DFT results

α-SnSe (Pnma), +2.4% biaxial strain in the (100) plane, other dimensions held by PBE0@PBE (remark: doubtful: the step to a band edge, which was taken from another method's bands, may not hold here) => calculated E_g 1.81 eV; vs lab value: unstrained SnSe (orthorhombic layered (GeS type), Pnma): band gap 0.8 eV (single crystal, 300 K, optical reflectance)
ordered Mg0.75Zn0.25O (Pm-3m, cubic), sheared by +1.5% between the [001] and [110] axes by DFT (PBEsol) => mean distance to the closest neighbouring atom 2.114 Å, minimum first-shell coordination distance d_min of Mg 2.114 Å, first-shell Mg bond distance (max.) 2.114 Å
SnFeRu2 (Fm-3m, cubic), under biaxial strain of +2.4% in the (001) plane by DFT (PBEsol) => electronic density of states near the Fermi level (within about 0.2 eV) 0.682 states/eV per atom, avg. Fermi velocity v_F 3.312 10⁵ m/s, spin polarisation in the vicinity of the Fermi level 50.49 %, largest local spin magnetic moment μ_spin 3.083 Bohr magnetons, strain energy 15.07 meV per atom, direction-averaged in-plane stress σ_ip (positive for tension) 7.013 GPa; vs lab value: unstrained SnFeRu2 (Fm-3m): ordered moment 3.16 μB (for Fe, 15 K, neutron powder diffraction)
rutile FeF2 (P42/mnm) by PET-OMat-S (machine-learned potential) => compression modulus 93 GPa; vs lab value: bulk modulus 100 GPa